Simulation summary

PBE gives orthorhombic diniobium pentoxide (Nb2O5) in Pmm2 a volume of 13 Å³/atom. Measurements on Nb2O5 (C2/c) find a volume of 11.91 Å³/atom (diffraction).

PBEsol predicts that hexagonal Rb4PF in P-6m2 has a volume of 32 Å³/atom.

r2SCAN predicts that CaSn in Cmcm has a volume of 30 Å³/atom.

PBE+D3(BJ) predicts that 1T-titanium(IV) telluride has a volume of 25 Å³/atom. When it is measured, the volume is 26.76 Å³/atom (diffraction).

rev-vdW-DF2 predicts that trigonal Ga3B3N4As2 in P3m1 has a volume of 13 Å³/atom.

PBEsol predicts that monoclinic Na3BN2 in P2_1/c has a volume of 14 Å³/atom. Experiment gives it a volume of 13.87 Å³/atom (diffraction).

PET-MAD-S 1.6 (machine-learned potential) gives rhombohedral Pd3In3Sn2 in R3m a volume of 22 Å³/atom.

rSCAN predicts that orthorhombic strontium selenogallate (SrGa2Se4) in Cccm has a volume of 27 Å³/atom.

MACE-MPA-0 (machine-learned potential) predicts that Sn5S3Se2 in Imm2 has a volume of 28 Å³/atom.

PBEsol+D3 gives In2GaAlSe6 in P-6m2 a volume of 24 Å³/atom.

PBEsol gives yttrium hafnate pyrochlore (external pressure of 16 GPa) a volume of 12 Å³/atom.

r2SCAN predicts that tetragonal tin(IV) oxide (SnO2) in I-42d has a volume of 22 Å³/atom. In experiments on SnO2 (P42/mnm), the volume is 11.92 Å³/atom (diffraction).